Calculated properties

L21 SnTiPd2 was studied in DFT-PBEsol, where its volume equals 16.2 Å³ per atom. AgI (space group Fm-3m) was studied in DFT-r2SCAN, where its volume equals 28.8 Å³ per atom. Experiment gives AgI (P6mm) a volume of 34.45 Å³/atom (diffraction). Within r2SCAN+rVV10, BiCu(CO3)2 (space group P-1) is found to have a volume of 13.0 Å³ per atom. Ru2RhO6 (space group C2/m, #12) (spin-unpolarized) was studied in DFT-r2SCAN, where its volume equals 10.2 Å³ per atom. Within DFT-r2SCAN, Ca11B16 (space group P4/mmm, #123) (spin-unpolarized) is found to have a volume of 19.0 Å³ per atom. Within r2SCAN+rVV10, GeSb2Po2Te2 (space group R-3m, #166) is found to have a volume of 31.8 Å³ per atom. Within DFT-r2SCAN, ordered Sc0.25Al0.75N (space group Pm-3m, #221) is found to have a volume of 9.2 Å³ per atom. IrTeO6 (space group R-3, #148) was studied in DFT-r2SCAN, where its volume equals 11.3 Å³ per atom. Within r2SCAN+rVV10, ZnCoPF (space group I4/mmm, #139) is found to have a volume of 12.9 Å³ per atom. FeCrAs2 (space group Pnnm, #58) was studied in DFT-r2SCAN, where its volume equals 16.1 Å³ per atom. Within r2SCAN+U, Cu2Ni2O5 (space group C2/c) is found to have a volume of 10.4 Å³ per atom. Within DFT-r2SCAN, Cr2CdS3 (space group Cc, #9) is found to have a volume of 22.1 Å³ per atom.